Simulation summary

compound, space group, system, measured, theory, remark, result
orthorhombic GaIn2BSbP3, Pmm2, -, -, DFT-r2SCAN, -, volumetric mass density 4.886 g/cm3; mean distance to the closest neighbouring atom 2.279 angstrom; a 3.955 angstrom; lattice parameter b 7.767 angstrom; lattice parameter c 5.806 angstrom; avg. NN distance (Sb) 2.346 angstrom
cubic InFeMn2, F-43m, -, -, DFT-r2SCAN, not the ground state, volumetric mass density 7.442 g/cm3; mean distance to the closest neighbouring atom 2.729 angstrom; a 6.303 angstrom; average nearest-neighbor distance at the 8-coordinate Fe site 2.729 angstrom
tetragonal HfBaLi2O4, I-42m, -, -, DD-RSH-CAM, -, calculated Eg 7.16 eV
cubic TiCu3LiS4, P-43m, -, -, HLE17, -, average electron effective mass 2.17 mₑ
monoclinic SnGeSi8, Cm, -, -, DFT (LDA), -, E_form 0.05 eV atom⁻¹
HfZr2O6, P-31m, -, -, DFT-PBEsol, -, volume per atom 12.4 Å³/atom
trigonal MgTe, P3m1, -, MgTe (phase not stated): band gap 3.5 eV (approximate), DFT-HSE06, -, calculated Eg 3.30 eV
trigonal Cd4SeTe3, P3m1, -, -, evGW@r2SCAN, -, calculated Eg 1.39 eV
RuSe2, Pnnm, -, RuSe2 (Pa-3): volume 17.42 Å³/atom (diffraction), WC, -, volume per atom 18.1 Å³/atom
cubic NiSb2, Fm-3m, on the lattice of PtSb2, -, PBEsol+DMFT, -, maximum PM-phase persistent d-shell moment 0.065 Bohr magnetons; maximum short-time (τ = 0) d-shell moment 0.981 Bohr magnetons; mass enhancement m*/m 1.233
tetragonal GaCuCl4, I-4, -, "GaCuCl4 (P-42c): volume 24.90 Å³/atom (288 K, diffraction)", DFT-HSE06, -, volume per atom 28.3 Å³/atom
tetragonal AlZnBS4, I-4, -, -, DFT (LDA), without LO-TO splitting, highest optical phonon frequency at Γ 674 cm-1
monoclinic ScLuGe2O7, C2, -, -, MACE-MPA-0+D3(BJ) (machine-learned potential), -, volume per atom 13.0 Å³/atom
hexagonal Nb2Hf, P-62m, -, -, DFT-PBEsol, -, density of states N(E) averaged over approximately EF ± 0.2 eV 1.427 states/eV per atom
CsCl-type AlPd, -, -, -, EAM (force field), -, volume per atom 16.1 Å³/atom
monoclinic CdAg2SiSeTe3, Cm, -, -, DFT-r2SCAN, -, a 8.700 angstrom; lattice parameter b 8.815 angstrom; lattice parameter c 7.572 angstrom; volumetric mass density 5.660 g/cm3; mean distance to the closest neighbouring atom 2.533 angstrom; conventional unit-cell parameter β 124.3 deg
Ni2GeO4, Fd-3m, +2% biaxial strain in the (001) plane, -, DFT-PBEsol, -, net magnetization 0.57 Bohr magnetons per atom
HgInPSe, R3m, -, -, PET-MAD-S 1.6 (machine-learned potential), -, E_form -0.34 eV atom⁻¹
trigonal MoSiN2, P3m1, on the lattice of MoAlN2, -, DFT-PBEsol, -, density of states N(E) averaged over approximately EF ± 0.2 eV 0.177 states/eV per atom; average band velocity magnitude at EF 1.306 10⁵ m/s
RbClF2, C2/m, on the lattice of CsClF2, -, WC, -, calculated Eg 3.55 eV
cubic OsLaRa2O6, Fm-3m, -, -, DFT-HSE06, not the ground state, volume per atom 16.2 Å³/atom
trigonal AlGa3P2As2, P3m1, +2.4% uniaxial strain along [1-100], -, GFN1-xTB (tight binding), -, volume per atom 23.0 Å³/atom
triclinic In2CdZnLi2Se6, P1, -, -, DFT-PBEsol, doubtful, static εr 9.9
monoclinic AgScS2, C2, -, -, mBJ, -, calculated Eg^dir 2.232 eV